wurtzite CdTe (P63mc) | PBEsol (remark: without LO-TO splitting) | highest Γ-point phonon frequency 144 cm^-1; vs experiment: CdTe (F-43m): highest zone-centre phonon = 141 cm⁻¹ (Raman scattering)
orthorhombic Co2MoHf2Ta (Fmm2) | PBEsol (remark: without LO-TO splitting) | highest Γ-point phonon frequency 283 cm^-1